According to OFR2, the potassium barium titanium oxide KBaTi2O6 in No. 25 has a volume of 12.4 Å³/atom.

At the HSE level, ordered Sr2.5Ca0.5MgAg2 in No. 139 shows a volume of 32.3 Å³/atom.

At the HISS level, Ba3SrTa2O9 in P-3m1 (+1.2% biaxial strain in the (10-10) plane) shows a volume of 15.6 Å³/atom. In experiments on unstrained Ba3SrTa2O9 (P63/mmc), the volume is 16.34 Å³/atom (diffraction).

According to r²SCAN, alpha-titanium in No. 194 (uniaxial [0001] strain of +2%) has a volume of 17.5 Å³/atom. Experimentally, unstrained Ti (P63/mmc) has a volume of 17.66 Å³/atom (diffraction).